Simulation summary

crystal, symmetry, case, method, computed minimum direct band gap [eV], observed
rutile tin(IV) oxide, -, "(001) facet, 8.0 Å thin film", PBE0@PBE, 2.895, "bulk SnO2 (rutile, P42/mnm): band gap = 3.7 eV"
sanmartinite (zinc tungsten oxide), -, -, HSE06@PBE, 4.674, -
ordered Hg0.5Zn0.5S0.5Se0.5, "P3m1, no. 156", "(11-20) facet, 6.0 Å thin film", DFT (PBEsol), 1.622, -
Al2NP, R3m, "(11-20) surface, 5.2 Å film", PW91, 0.838, -
ordered GaTe0.5Se0.5, "R3m, no. 160", -, HSE06@PBE, 1.023, "GaTe0.5Se0.5 (alloy, monoclinic, C2/m): band gap = 1.8 eV (nanostructure, photoluminescence)"
6H-CdI2, P-3m1, "sheet, 1 layer", vdW-DF, 2.586, "CdI2 (P63mc): smallest direct gap = 3.8 eV (at an unstated temperature, by optical reflectivity, on a single crystal)"
NaAg2SbS4, "I-42m, no. 121", "(100) facet, 12.1 Å thin film", HSE06@PBE, 2.116, -
Cd2SeTe, R3m, "(11-20) surface, 6.7 Å film", HSE06@PBE, 2.165, -
LaSi2NbO8, I-4m2, "(100) surface, 10.3 Å film", HSE06@PBE, 4.453, -
γ-gallium monoselenide, -, "nanosheet, 1L", PBE0@PBE, 3.595, "GaSe (R3m): band gap = 2.3 eV (film, doped, 3 layers, 77 K, Scanning tunnelling spectroscopy)"
Ga2AlAsSb2, "P3m1, no. 156", "(11-20) facet, 8.6 Å thin film", revPBE, 1.045, -
cubic barium difluoride, "Fm-3m, no. 225", -, HSE06@PBE, 8.758, smallest direct gap = 11.0 eV (far-UV reflectance)
rutile-type silicon(IV) oxide, -, "(110) facet, 12.0 Å thin film", HSE06@PBE, 5.912, "bulk SiO2 (P42/mnm): optical gap = 8.75 eV (single crystal, 290 K, optical absorption threshold)"
ZnGeCSe, "R3m, no. 160", "(11-20) facet, 3.5 Å thin film", DFT (PBE), 1.831, -
Sn3Se2S4, "P-1, no. 2", "nanosheet, 1L", PBE+D3(BJ), 1.547, -
In2AlP2Sb, "Imm2, no. 44", "(100) facet, 8.4 Å thin film", PBEsol+D3(BJ), 1.120, -